[PBE] Ge3Si (space group R-3m), neutral Ge-on-Si antisite, under +1% of biaxial strain in the (0001) plane ({111} on the underlying cubic axes), 32-atom cell: mean outward NN displacement Δr around the defect = 0.039 angstrom, maximum atomic displacement in the host lattice = 0.042 angstrom
[PBEsol] LaSn2 (space group Cmmm): density of states within about 0.2 eV of the Fermi energy = 0.513 states/eV per atom
[SevenNet-l3i5+D3(BJ) (machine-learned potential)] ordered In0.5Ga0.5S0.75Se0.25 (space group No. 156), point defect V_Ga⁰ (site 2 of 2), 32-site supercell, all Δμ = 0 relative to the elemental phases: formation energy E_f = 2.14 eV
[r2SCAN] rutile-type zinc fluoride, point defect V_F⁰, simulation box of 24 atoms: mean outward NN displacement Δr around the defect = -0.036 angstrom, maximum atomic displacement in the host lattice = 0.065 angstrom
[rev-vdW-DF2] TaGe2 (space group P3212), neutral Ta vacancy, 27-atom cell: density of states within about 0.4 eV of the Fermi energy = 0.340 states/eV per atom
[HSE06] Hf3N4 (hafnium(IV) nitride) (space group No. 220): theoretical largest eigenvalue gap in the neighborhood of the Fermi level = 2.895 eV, theoretical HOMO-LUMO gap = 2.895 eV; vs experiment: Hf3N4 (cubic (c-Hf3N4), I-43d): band gap 1.8 eV
[PBEsol] WC-type niobium nitride, point defect C_N, site fraction 1/18: cell parameter a = 2.939 angstrom, length of lattice vector c = 2.853 angstrom, average distance from the dopant site to its 6 nearest neighbors = 2.216 angstrom, relative change in volume per atom = 0.221 %
[PBEsol] Cd2TiSnO6 (space group No. 146), point defect In_Cd (site 1 of 2), site fraction 1/8: theoretical largest eigenvalue gap in the neighborhood of the Fermi level = 1.984 eV, theoretical HOMO-LUMO gap = 0.000 eV
[PBEsol] fcc nickel, point defect Zn_Ni, site fraction 1/27: cell parameter a = 3.471 angstrom, average distance from the dopant site to its 12 nearest neighbors = 2.468 angstrom, relative change in volume per atom = 0.703 %
[PBE+D3(BJ)] ε-InSe (space group P-6m2), neutral Se vacancy (site 2 of 2), 32-atom cell: theoretical largest eigenvalue gap in the neighborhood of the Fermi level = 0.326 eV, theoretical HOMO-LUMO gap = 0.326 eV; vs experiment: undoped InSe (P-6m2): band gap 1.31 eV (4 K, near-band-edge photoluminescence peak)
[PBEsol] Al2Cu (space group P-3m1), (11-20) surface, 5.7 Å film: work function φ = 4.46 eV
[PBEsol] WP2 (tungsten diphosphide) (space group No. 12), (110)-oriented surface, 5.8 Å slab: density of states within about 0.2 eV of the Fermi energy = 0.529 states/eV per atom
[r2SCAN+D3(BJ)] ordered In0.5Ga0.5S0.5Se0.5 (space group No. 160), ultrathin sheet, layer count 1 (remark: doubtful): E_vac − E_CBM = 4.27 eV
[PBEsol] In2CS (space group No. 156), point defect Ti_In (3-fold site), 5.56% Ti-doped, at a (0001) biaxial strain of +1% (ordered structure's axes): cell parameter a = 3.828 angstrom, length of lattice vector c = 6.561 angstrom, average distance from the dopant site to its 3 nearest neighbors = 2.081 angstrom, relative change in volume per atom = -0.441 %
[PBEsol] ordered Mg1.5Cd0.5Sn0.5Si0.5O4 (space group No. 160): formation energy per atom = -2.25 eV atom⁻¹
[vdW-DF2] AuCu2Al (space group No. 47), (110)-oriented surface, 8.8 Å slab: γ_surf = 0.75 J/m2
[LDA] Al3PAs2 (space group No. 156), point defect Be_Al (site 2 of 6), site fraction 1/18: theoretical largest eigenvalue gap in the neighborhood of the Fermi level = 0.951 eV, theoretical HOMO-LUMO gap = 0.000 eV
[r2SCAN+D3(BJ)] Ge3Si3P4As2 (space group No. 8): theoretical VBM–CBM gap = 0.59 eV
[SevenNet-0 (machine-learned potential)] ordered Sn0.75Ge0.25O2 (space group No. 71), point defect H_i⁰, 24-site supercell, all Δμ = 0 relative to the elemental phases: formation energy E_f = 0.38 eV
[HSE06@PBE] CdZnSeTe (space group R3m), (11-20) surface, 8.6 Å film: theoretical VBM–CBM gap = 2.24 eV
[PBEsol] Si2CGe (space group No. 156), (11-20)-oriented surface, 6.8 Å slab (remark: doubtful: the gap is so narrow that the bands may be crossed or inverted): theoretical VBM–CBM gap = 0.09 eV
[PBEsol] Sc3B5As7P (space group No. 6): mean As NN distance = 2.063 angstrom, mean P NN distance = 1.954 angstrom
[r2SCAN] Al3InGaAs5 (space group Pm): hole effective mass (harmonic mean over directions) = 0.224 m_e, ΔH_mix relative to In4GaAs5 (Cm) and Al4GaAs5 (Cm) = 6.495 meV per atom
[HSE06] ordered Ge2.5Si0.5N4 (space group No. 6), point defect V_Ge⁰ (site 5 of 5), simulation box of 28 atoms: theoretical largest eigenvalue gap in the neighborhood of the Fermi level = 1.514 eV, theoretical HOMO-LUMO gap = 0.000 eV, net μ_spin per cell = 4 μB, largest single-site spin moment (m_max) = 0.794 μB